HSE06 run on ZrHfSc6Mg4 (space group I4/mmm), -2% equibiaxial strain in (001) finished: volume per atom = 23.4 A^3/atom
r²SCAN run on Rb2O8IBr (space group I-4m2) finished: volume per atom = 19.1 A^3/atom
GGA-PBEsol run on Sn2Cd3S3Se2 (space group R3m) finished: formation energy = -0.40 eV/atom
MACE-MPA-0 (machine-learned potential) run on SnCa2Sr4GeSe8 (space group C2/m), [001], [010] shear strain component = +2.4% finished: ΔE vs. the undeformed cell = 2.251 meV atom⁻¹, shear stress = 1.046 GPa
WC run on SnSiGeO6 (space group P1), +0.8% equibiaxial strain in (010) (remark: doubtful) finished: hole effective mass (harmonic mean over directions) = 3.965 m0
HSE06 run on AlIn4P3Sb2 (space group Imm2) finished: computed VBM–CBM gap = 0.72 eV
HSE06+D3(BJ) run on NTe (space group Cmcm) finished: computed VBM–CBM gap = 0.00 eV
LDA run on Mg2HgS2Te (space group P3m1), uniaxial strain ε = -0.5% along [0001] finished: volume per atom = 26.1 A^3/atom
HSE06 run on Hf3B2N (space group P-3m1), uniaxial strain ε = -1.2% along [0001] finished: computed VBM–CBM gap = 0.00 eV
HSE12+SOC run on Ag3AuCa (space group I4mm) finished: volume per atom = 22.0 A^3/atom
r2SCAN+SOC run on CsVCl6 (space group C2/m) finished: ΔE relative to R-3m = 0.82 meV atom⁻¹
GGA-PBEsol run on In3Hf5 (space group Cmmm) finished: electronic DOS in a window of about ±0.2 eV centered on the Fermi energy = 0.702 states/eV per atom, G_VRH = 52.60 GPa, Hill Young's modulus E_H = 135.7 GPa, ν_VRH = 0.290, speed of sound (longitudinal, polycrystalline) = 3.815 km s⁻¹, polycrystalline transverse sound velocity = 2.075 km s⁻¹
GGA-PBEsol run on TiCr2CdO6 (space group R3) finished: net magnetic moment μ = 0.60 μB/atom
DD-PBE0 run on BiLuO4 (space group I4_1/amd) finished: computed VBM–CBM gap = 2.35 eV
PET-OMat-S (machine-learned potential) run on antiperovskite Y3TlC (space group Pm-3m) finished: speed of sound (longitudinal, polycrystalline) = 4.886 km s⁻¹, polycrystalline transverse sound velocity = 3.079 km s⁻¹, θ_D from the mean sound velocity = 350.6 K
SCAN+rVV10 run on Pd2Ni2Al (space group I4/mmm) finished: volume per atom = 12.6 A^3/atom
BEEF-vdW run on RhRb5TeO2 (space group P4/mmm) (remark: doubtful) finished: effective mass of electrons = 5.05 m0
MACE-MPA-0 (machine-learned potential) run on double perovskite WCdBa2O6 (space group Fm-3m) finished: speed of sound (longitudinal, polycrystalline) = 4.935 km s⁻¹, polycrystalline transverse sound velocity = 2.606 km s⁻¹, θ_D from the mean sound velocity = 348.7 K
r2SCAN+rVV10 run on Ti6NO (space group R-3) finished: computed VBM–CBM gap = 0.00 eV
LDA run on B5P2AsSb2 (space group P1), 67% unlike-species pairs, P1 ordering (remark: doubtful: it includes the strain energy of another functional's geometry) finished: configurational energy (C2 ordering taken as zero) = 0.972 meV atom⁻¹
r²SCAN run on Sn5C3Ge2 (space group P3m1) finished: theoretical density = 6.217 g cm⁻³, average nearest-neighbor distance = 2.289 Å, lattice parameter a = 3.837 Å, cell length c = 16.23 Å
GGA-PBEsol run on rocksalt ThN (space group Fm-3m) finished: volume per atom = 16.8 A^3/atom [measured: volume 17.07 Å³/atom (diffraction)]
LDA run on TiHfSi2O8 (space group I-4m2), at the lattice parameters of HfSnSi2O8 finished: computed minimum direct band gap = 2.520 eV
AM05 run on TlY2CsTe4 (space group P-6m2), -1.2% equibiaxial strain in (0001) finished: computed VBM–CBM gap = 1.06 eV
LDA run on TiSe2 (space group R-3m), +0.8% equibiaxial strain in (0001) finished: Fermi velocity averaged over the Fermi surface = 3.483 10⁵ m/s
r²SCAN run on Ni4SrBa3O8 (space group Imm2) (remark: doubtful) finished: hole effective mass (harmonic mean over directions) = 1.322 m0
r²SCAN run on HfZrPtCo (space group F-43m) finished: theoretical density = 12.41 g cm⁻³, average nearest-neighbor distance = 2.834 Å, lattice parameter a = 6.545 Å, mean distance between the platinum site and the 8 closest atoms = 2.834 Å
rVV10 run on CoLaGe (space group P4/nmm), -1.5% equibiaxial strain in (001) (remark: doubtful) finished: ΔE vs. the undeformed cell = 3.878 meV atom⁻¹
r²SCAN run on PtPd2NiGe4 (space group Pm), +3% uniaxial strain along [001] finished: lattice parameter a = 5.607 Å, b-axis lattice constant = 3.555 Å, cell length c = 6.305 Å, theoretical density = 10.01 g cm⁻³, average nearest-neighbor distance = 2.451 Å, shortest Ge–neighbor distance in the first coordination shell = 2.425 Å
r2SCAN+SOC run on Sn2Cd3Se2Te3 (space group C2/m), +0.75% equibiaxial strain in (001) finished: electronic DOS in a window of about ±0.2 eV centered on the Fermi energy = 0.079 states/eV per atom
LDA run on FePtPd3Ir3 (space group Pmm2) finished: net magnetic moment μ = 0.42 μB/atom
HSE06 run on Al4SrBaSe4Te4 (space group C222) finished: volume per atom = 31.8 A^3/atom